Fe6PtNi [P4/mmm], +1.5% uniaxial strain along [110] by DFT (PBEsol) -> volume 12 Å³ per atom
Ga<sub>4</sub>ZnCdO<sub>8</sub> [F-43m, #216], 10 GPa by SevenNet-l3i5 (machine-learned potential) -> volume 11 Å³ per atom
RhNiAl2 [P4/mmm], +2.4% uniaxial strain along [001] by PW91 -> volume 13 Å³ per atom
Ni<sub>12</sub>Gd<sub>2</sub>P<sub>7</sub> [P-6, #174] by PBE+U -> volume 13 Å³ per atom
cubic perovskite calcium stannate by LAK -> volume 13 Å³ per atom [experiment: volume = 12.28 Å³/atom (diffraction)]
Si [P63/mmc] by DFT (PBEsol) -> volume 14 Å³ per atom [experiment: Si (Fd-3m): volume = 20.02 Å³/atom (298 K, diffraction)]
B3 beryllium selenide by revPBE+D3(BJ) -> volume 16 Å³ per atom
3R-tungsten disulfide [R3m, #160] by GFN1-xTB (tight binding) -> volume 17 Å³ per atom [experiment: volume = 17.74 Å³/atom (diffraction)]
antifluorite potassium selenide, (001) plane strained biaxially by +1.5% by DFT (PBEsol) -> volume 38 Å³ per atom [experiment: unstrained K2Se (Fm-3m): volume = 37.69 Å³/atom (diffraction)]
cubic PbZrO3 [Pm-3m] by DFT (PBE) -> volume 15 Å³ per atom [experiment: PbZrO3 (Pbam): volume = 14.25 Å³/atom (300 K, diffraction)]
V<sub>2</sub>Ti<sub>2</sub>WC<sub>5</sub> [R3m, #160], (0001) plane strained biaxially by +1.6% by PET-MAD-S 1.6 (machine-learned potential) -> volume 10 Å³ per atom
GeSi<sub>3</sub>O<sub>8</sub> [C2/m, #12], 6 GPa by PET-MAD-S 1.6 (machine-learned potential) -> volume 8 Å³ per atom